anisotropic Eliashberg theory in PBEsol gives TiMo₂B₄ [Immm, No. 71] a superconducting temperature by anisotropic Eliashberg theory of 1.0 K.
r2SCAN+rVV10 gives LiAgAs₂Te₄ [P2₁/m, No. 11] a formation energy of -0.2 eV/atom.
r2SCAN, from the optical spectrum gives 1T-tantalum(IV) sulfide [P3̄m1, No. 164] a plasma energy of the free electrons of 4.59 eV. Experiment gives TaS2 (P63/mmc) a plasma energy of 2.98 eV (single crystal, in the basal plane, in-plane reflectivity).
r2SCAN meta-GGA predicts that Th₂In [P6₃/mmc, No. 194] has a volume of 30 Å³/atom.
r2SCAN meta-GGA gives IrSiAs3 [P21] an electronic permittivity of 18.79, a lowest optical vibration of 119 cm⁻¹, a highest vibration at Γ, with the longitudinal shift of 427 cm⁻¹, a largest principal refractive index of 4.42 and a mean Born charge of Ir of -3.47 e.
r2SCAN+rVV10 predicts that Ta₂SiTe₂ [R3m, No. 160] has a volume of 22 Å³/atom.
r2SCAN meta-GGA gives zinc metaarsenite [P2₁/c, No. 14] an electron effective mass of 1.07 m_e.
r2SCAN meta-GGA predicts that CuZn2AlS4 [Pmn21] has a magnetic moment of 0.0 μB/atom.
G0W0 with spin-orbit coupling predicts that tellurium(IV) oxide [P2₁2₁2₁, No. 19] has a calculated band gap of 4.6 eV. When TeO2 (α, P41212) is measured, the optical gap is 3.75 eV.
HSE06 hybrid DFT gives YInS₂ [R3̄m, No. 166] a calculated band gap of 1.5 eV.
r2SCAN meta-GGA predicts that tribasic sodium phosphate [R3c, No. 161] has a magnetic moment of 0.0 μB/atom.
r2SCAN meta-GGA predicts that LuCu₂Si₂ [I4/mmm, No. 139] has a resistivity at 300 K of 10 μΩ cm.